Computed values

* monoclinic CrCoBaF<sub>7</sub> (C2/c): DFT-r2SCAN total magnetic moment per atom 0.0 μB/atom
* tetragonal SnFe<sub>2</sub>PbO<sub>6</sub> (P4/mmm): DFT-r2SCAN total magnetic moment per atom 0.8 μB/atom
* cubic FeSi (P2<sub>1</sub>3), on the lattice of RuSi: SCAN total magnetic moment per atom 0.9 μB/atom; vs lab value: unstrained FeSi (phase not stated): saturation moment per atom 0.1 μB (5 K, disordered alloy, per Fe atom, magnetisation measurements)
* palmierite-type V<sub>2</sub>Sr<sub>3</sub>O<sub>8</sub>: DFT-r2SCAN total magnetic moment per atom 0.0 μB/atom
* CdI2-type FeBr<sub>2</sub> (P-3m1): rev-vdW-DF2 total magnetic moment per atom 1.3 μB/atom; vs lab value: saturation moment per atom 1.416 μB (in a saturating field, 4.2 K, magnetization above the metamagnetic transition at 3.15 T)
* NaNiSi2O6 (C222): PBE+U total magnetic moment per atom 0.0 μB/atom
* orthorhombic CuMn<sub>2</sub>Si<sub>4</sub> (Cmcm): DFT-PBE total magnetic moment per atom 0.2 μB/atom
* trigonal InCuCo<sub>2</sub> (P3m1), on the lattice of Co2CuAl: PW91 total magnetic moment per atom 0.7 μB/atom
* ScCo2 (Fd-3m): DFT-PBE total magnetic moment per atom 0.6 μB/atom
* hexagonal PtFeSb (P-62m), at 6 GPa: vdW-DF total magnetic moment per atom 0.8 μB/atom
* Fe2Co3Ni3 (Fmmm), -4.5% uniaxial strain along [010], other dimensions held: DFT-PBEsol total magnetic moment per atom 1.5 μB/atom
* rhombohedral RuNi<sub>3</sub> (R-3m): DFT (LDA) total magnetic moment per atom 0.3 μB/atom
* FePt5 (P-3m1): DFT-PBE total magnetic moment per atom 0.6 μB/atom
* trigonal NiPtFe (P3m1), +1% biaxial strain in the (0001) plane: DFT (LDA) total magnetic moment per atom 1.2 μB/atom
* Cs3Mn8O17 (C2/m): DFT-r2SCAN total magnetic moment per atom 0.9 μB/atom
* tetragonal ZnHgFeCr (P4mm), at 2 GPa: DFT-PBEsol (remark: not the ground state) total magnetic moment per atom 1.4 μB/atom
* tetragonal MnAuSb (I-4m2): AM05 total magnetic moment per atom 0.0 μB/atom
* rhombohedral BiFeO3 (R3c), +3% biaxial strain in the (0001) plane: DFT-PBEsol total magnetic moment per atom 0.0 μB/atom; vs lab value: BiFeO3 (perovskite): saturation moment per atom 0.01 μB (in a saturating field, 5 K, weak ferromagnetism of canted antiferromagnet, epitaxial film, SQUID magnetometry)
* monoclinic NbV<sub>2</sub>TiO<sub>8</sub> (C2/m), +1% biaxial strain in the (010) plane, other dimensions held: DFT-PBE total magnetic moment per atom 0.2 μB/atom
* monoclinic Ni<sub>3</sub>Pt<sub>3</sub>Fe<sub>2</sub> (C2/m), +2% biaxial strain in the (001) plane: DFT-PBE total magnetic moment per atom 1.1 μB/atom
* orthorhombic MnPbCl<sub>6</sub> (Pmma): vdW-DF-cx total magnetic moment per atom 0.5 μB/atom
* Mn2OF3 (Imma): DFT-r2SCAN total magnetic moment per atom 1.5 μB/atom
* cubic Cr<sub>2</sub>CuO<sub>4</sub>, +1.5% biaxial strain in the (111) plane: DFT-PBE total magnetic moment per atom 0.7 μB/atom; vs lab value: unstrained Cr2CuO4 (spinel): saturation moment per atom 0.0729 μB
* PdNi (Pmmn), spins ferromagnetic: DFT-r2SCAN total magnetic moment per atom 0.6 μB/atom
* hexagonal VMoSe<sub>4</sub> (P-6m2), on the lattice of MoVS4: rev-vdW-DF2 total magnetic moment per atom 0.1 μB/atom
* cubic ordered MnHg<sub>0.5</sub>Cd<sub>0.5</sub> (Fm-3m), +2.4% uniaxial strain along [111]: LDA (VWN) total magnetic moment per atom 0.0 μB/atom
* cubic ordered Zr<sub>0.5</sub>Hf<sub>0.5</sub>Fe<sub>2</sub> (F-43m): DFT-PBEsol total magnetic moment per atom 1.0 μB/atom
* VWS2Se2 (P3m1, trigonal), ε_biax = +3% in the (0001) plane: DFT (LDA) total magnetic moment per atom 0.1 μB/atom
* L12 Pt<sub>3</sub>V, -1.5% biaxial strain in the (111) plane: WC total magnetic moment per atom 0.3 μB/atom; vs lab value: unstrained Pt3V (Pm-3m): saturation moment per atom 0.025 μB (4.2 K, high-field magnetization to 150 kOe)
* PtFe3SiS2 (R-3m), on the lattice of PtCo3SiS2: DFT-PBE total magnetic moment per atom 0.8 μB/atom
* hexagonal PtCo<sub>4</sub>Ge (P-6m2), on the lattice of Co4NiGe: DFT-PBEsol total magnetic moment per atom 0.8 μB/atom
* cubic Fe<sub>2</sub>Hf (Fd-3m): DFT-r2SCAN total magnetic moment per atom 1.2 μB/atom; vs lab value: saturation moment per atom 0.973 μB (MgCu2 type)